Crystal, Space group, Case, Functional, Remark, Result, experiment
VWN2, "P-62m, #189", -, DFT (PBEsol), -, volume per atom 9.3 Å³/atom, -
LiTiRuP, "F-43m, #216", -, DFT (PBEsol), -, average electron effective mass 0.64 mₑ, -
Ag2CdTiS2Se2, Fmm2, -, DFT (PBEsol), -, calculated energy gap 0.46 eV, -
AgCs2GaF6, "P-3m1, #164", -, hybrid DFT (HSE06), -, calculated energy gap 5.15 eV, -
Cu4MnSe4, "I-42m, #121", at 4 gigapascals, DFT (r2SCAN), -, unit-cell edge length a 5.464 Å; unit cell dimension c 11.10 Å; theoretical density 6.263 g/cm3; mean NN distance 2.382 Å; d_min(Mn–first shell) 2.448 Å; longest Mn bond length in the first coordination shell 2.732 Å, -
In4NAs3, "Amm2, #38", -, HLE17, -, electronic DOS in a window of about ±0.2 eV centered on the Fermi energy 0.130 states/eV per atom, -
MnRuBi4, "P2/m, #10", -, DFT (r2SCAN), not the ground state, electronic DOS in a window of about ±0.2 eV centered on the Fermi energy 0.455 states/eV per atom; spin polarization around the Fermi energy 12.90 %; largest atomic spin magnetic moment 4.092 Bohr magnetons, -
TiGe, "P63/mmc, #194", -, DFT (r2SCAN), -, 300 K lattice-scattering resistivity in the basal plane 23.39 μΩ·cm; phonon-limited resistivity along the c axis at 300 K 17.82 μΩ·cm; total EPC strength λ 0.096; 300 K electron mean free path 18.66 nm, TiGe (Pnma): resistivity 152.2 μΩ cm (298 K)
Cu, Fm-3m, +2% uniaxial strain along [001], MS0, -, "(ρλ)_ab 6.492 10⁻¹⁶ Ω m²; out-of-plane (c-axis) ρλ product 6.400 10⁻¹⁶ Ω m²; energy relative to the unstrained structure 1.327 meV per atom; uniaxial stress (+ tensile, − compressive) 2.401 GPa", -
chalcopyrite-type zinc germanium diphosphide, -, "biaxial ε∥ = +2.4%, (001) plane", DFT (r2SCAN), -, volume per atom 20.4 Å³/atom, unstrained ZnGeP2 (I-42d): volume 20.05 Å³/atom (diffraction)
Mg5VO6, "C2/m, #12", -, DFT (PBEsol), doubtful, reciprocal of the direction-averaged inverse hole effective mass 4.814 mₑ, -
TiSiO4 (titanium orthosilicate), "Cmmm, #65", -, DFT (PBEsol), -, calculated smallest valence-to-conduction band gap at the same k-point 1.080 eV, -